1. tetragonal ordered PbZr₀.₅Ti₀.₅O₃(001) slab [P4mm]: r2SCAN meta-GGA γ_surf 0.72 J/m2
2. cubic Al₇Sr₆O₁₆ [I4̄3d]: r2SCAN meta-GGA rigidity modulus 50 GPa, elastic modulus 129 GPa
3. Tm6NpO12 [R-3], (0001) surface: r2SCAN meta-GGA energy change upon H₂O adsorption on a metal or metalloid ion -0.90 eV, energy change upon NH₃ adsorption on a metal or metalloid ion -0.84 eV, H₂O adsorption energy minus NH₃ adsorption energy on a metal/metalloid cation -0.06 eV
4. orthorhombic CoNbSi [Pnma]: r2SCAN meta-GGA magnetic moment 0.00 μB/atom
5. tetragonal Zn₂NiTi₃(110) slab [P4mm], spin-unpolarized: r2SCAN+rVV10 γ_surf 2.18 J/m2
6. tetragonal Dy₄GeSe₃ [I4/mmm]: r2SCAN meta-GGA (remark: 98% if the elements aren't told apart) surface area fraction of the dominant form on the equilibrium crystal shape 66 %
7. tetragonal Au₈CuAg₇F₃₂ [I422]: PBE0 formation energy -1.18 eV per atom
8. monoclinic In₂HgCu₂S₅ [Cm]: r2SCAN meta-GGA formation energy -0.55 eV per atom
9. TiW2Re [Immm], (112) surface: RPBE (remark: on (112), with the saddle 1.27 eV below the gas) dissociative adsorption barrier of gas-phase CO (RPBE) 0.00 eV
10. rhombohedral Sb₂Te₃ [R3̄m]: G0W0@r2SCAN calculated fundamental band gap from G₀W₀ 0.46 eV; vs experimental value: band gap 0.28 eV
11. tetragonal ordered Mg₀.₅Zn₀.₅Te [P4̄m2], Ag_Zn: r2SCAN+rVV10, against HSE06's band edges acceptor ionization energy ΔE_A from the valence band edge 0.54 eV, distance of the deepest charge transition level from the closer band edge 0.54 eV
12. orthorhombic Ru₅Si₃(010) slab [Pbam]: r2SCAN meta-GGA γ_surf 2.37 J/m2
13. rhombohedral CuSeCN [R3m]: r2SCAN meta-GGA rigidity modulus 14 GPa, elastic modulus 38 GPa
14. Mn2CoSn3 [Cmmm]: r2SCAN meta-GGA magnetic moment 1.36 μB/atom
15. chalcopyrite ZnSiAs₂: DD-r2SCANH with spin-orbit coupling calculated band gap 1.77 eV; vs experimental value: band gap 1.7 eV (chalcopyrite, 300 K, direct)
16. monoclinic Hg₅Ni₂Sc₄ [P2/m]: r2SCAN meta-GGA rigidity modulus 34 GPa, elastic modulus 89 GPa
17. cubic ThBaO₃(210) slab: r2SCAN meta-GGA (remark: perhaps lowered by a distortion) γ_surf 0.81 J/m2
18. tetragonal Ni₃Fe₂ [I4/mmm]: r2SCAN+rVV10 bulk modulus K 208 GPa
19. monoclinic CoLi₄SbO₆ [C2]: r2SCAN+U formation energy -1.97 eV per atom
20. Sb2Se2S [Pnma]: r2SCAN+rVV10 crystallographic density D_x 5.29 g cm⁻³, energy relative to the most stable decomposition products 0 meV/atom, cohesive energy E_c 3.11 eV per atom
21. gamma-brass Zn₈Cu₅(110) slab: RPBE (remark: relaxed again to a volume 9% larger than its try's) RPBE-calculated oxygen adsorption energy ΔE_O* 0.41 eV
22. triclinic Mo₅Tl₄O₁₇ [P1̄]: r2SCAN meta-GGA crystallographic density D_x 6.10 g cm⁻³, energy relative to the most stable decomposition products 1 meV/atom, cohesive energy E_c 5.14 eV per atom
23. perovskite RhScO₃: r2SCAN, harmonic r2SCAN-calculated lowest optical vibrational frequency at Γ (minus sign for imaginary modes) -91 cm^-1, r2SCAN wavenumber of the highest optical mode at Γ excluding the non-analytical term 667 cm^-1, r2SCAN minimum phonon frequency ω_min over cell-doubling modes (< 0 if imaginary) -140 cm^-1, most negative vibrational frequency with the r2SCAN meta-GGA (0 if all frequencies are real) -140 cm^-1, maximum phonon frequency (r2SCAN) 733 cm^-1
24. monoclinic Al₂GaSb₃ [Cc], V_Al⁰: r2SCAN+rVV10 M_tot(with vacancy) − M_tot(pristine) 0.00 μB
25. triclinic Ni₃ZnB₄O₁₀ [P1], V_Ni⁰, under nickel-rich conditions: r2SCAN+U E_form 5.04 eV
26. monoclinic NiTa₂Si₂(311̄) slab [C2/m], spin-unpolarized: r2SCAN meta-GGA γ_surf 2.24 J/m2
27. cubic ordered ScMg₀.₅Hg₀.₅ [Fm3̄m]: r2SCAN meta-GGA bulk modulus K 69 GPa
28. MoSiB [Cmcm]: r2SCAN meta-GGA calculated band gap 0.00 eV
29. tetragonal Fe₂NaAs₂ [I4/mmm]: r2SCAN meta-GGA crystallographic density D_x 4.87 g cm⁻³, cohesive energy E_c 3.53 eV per atom, D(E_F) 0.142 per eV per atom
30. rhombohedral SnLiBr₃(112̄6) slab [R3c]: r2SCAN+rVV10 γ_surf 0.22 J/m2
31. chalcopyrite BeSiAs₂: r2SCAN meta-GGA crystallographic density D_x 4.10 g cm⁻³, energy relative to the most stable decomposition products -118 meV/atom, cohesive energy E_c 3.85 eV per atom
32. tetragonal BeMg₃Se₄ [I4̄2m]: the study of doping limits (r2SCAN+rVV10, against HSE06's band edges) n-type doping limit below the conduction band minimum 0.30 eV, E_pin(p-type) − E_VBM 0.18 eV